Simulation summary

NbMoV2S8 in Pmmm, No. 47 by GGA-PBE => volume 18.6 Å^3/atom
SnGeSi22 in P1, No. 1 by GGA-PBEsol => volume 20.7 Å^3/atom
GeSb2Se4 in R3m, No. 160 by optB86b-vdW => volume 25.9 Å^3/atom
Sb4SeTe5 in C2/m by DFT-LDA => volume 30.0 Å^3/atom
TeSe5 in C2, No. 5 by r²SCAN+D3(BJ) => volume 28.3 Å^3/atom
rock-salt zirconium nitride in Fm-3m, No. 225 by PET-OMAD-S (machine-learned potential) => volume 11.8 Å^3/atom [experiment: volume = 11.99 Å³/atom (diffraction)]
Ta4Nb2C3 in Cm, No. 8 by GGA-PBEsol => volume 13.7 Å^3/atom
Ta2B in I4/mcm by MACE-MPA-0 (machine-learned potential) => volume 13.7 Å^3/atom [experiment: volume = 13.56 Å³/atom (diffraction)]
ZrTi2Ta2N5 in Immm, No. 71 by PET-OMat-S (machine-learned potential) => volume 10.6 Å^3/atom
Nb4CoSi in P4/mcc, No. 124 by GGA-PBE => volume 16.0 Å^3/atom
Y2ScGaAlN5 in Cm, No. 8 by PET-OMAD-S (machine-learned potential) => volume 11.8 Å^3/atom
ordered CdIn0.5Ga1.5O4 in R-3m, No. 166 by GGA-PBE => volume 12.5 Å^3/atom
GaAlP2 in P-4m2 by GGA-PBE => volume 20.9 Å^3/atom
Y3In3AlGaN8 in Cm, No. 8 by GGA-PBE => volume 12.9 Å^3/atom
Ta2MoCN2 in Pm by GGA-PBE => volume 10.7 Å^3/atom
Nb2Mo2SeS5 in Pm by r²SCAN => volume 17.7 Å^3/atom
CsTlP2S6 in Imm2, No. 44 by GGA-PBEsol => volume 26.8 Å^3/atom
CoRhAgCu in P1, No. 1 by GGA-PBEsol => volume 13.2 Å^3/atom
Cd3ZnSeSTe2 in Cm by GGA-PBEsol => volume 28.5 Å^3/atom
ordered MgTe0.25S0.25Se0.5 in I-42m, No. 121 by GGA-PBEsol => volume 26.8 Å^3/atom
Mg3Sc in P63/mmc, No. 194 by PET-MAD-S 1.6 (machine-learned potential) => volume 22.9 Å^3/atom
SiO2 in Cc by MACE-MPA-0 (machine-learned potential) => volume 15.8 Å^3/atom [experiment: volume = 14.65 Å³/atom (diffraction)]
KY2CuS4 in Cmcm, No. 63 by r²SCAN+D3(BJ)-ATM => volume 22.4 Å^3/atom [experiment: volume = 22.50 Å³/atom (diffraction)]
ordered CdS0.5Se0.5 in P-4m2, No. 115 by Stillinger-Weber (force field) => volume 26.2 Å^3/atom
ordered AlAs0.5P0.25Sb0.25 in Pm, No. 6 by GGA-PBE => volume 24.4 Å^3/atom
ordered YSc1.5Al1.5N4 in Pmm2, No. 25 by GGA-PBE => volume 11.4 Å^3/atom
FeAlF5 in Immm by SevenNet-l3i5 (machine-learned potential) => volume 12.3 Å^3/atom [experiment: volume = 11.71 Å³/atom (diffraction)]
GaInO3 in R-3, No. 148 by GGA-PBE => volume 11.8 Å^3/atom [experiment: GaInO3 (P63/mmc): volume = 11.42 Å³/atom (diffraction)]
Co4AlSiO8 in F-43m, No. 216 by GGA-PBEsol => volume 9.5 Å^3/atom
ordered Al0.875Ga0.125Te0.375Se0.375S0.25 in Pm, No. 6 by r²SCAN+D3(BJ) => volume 26.3 Å^3/atom
Ti2Mo2CN in Imm2 by GGA-PBE => volume 12.7 Å^3/atom
CaCdS2O8 in Amm2, No. 38 by GGA-PBEsol => volume 12.4 Å^3/atom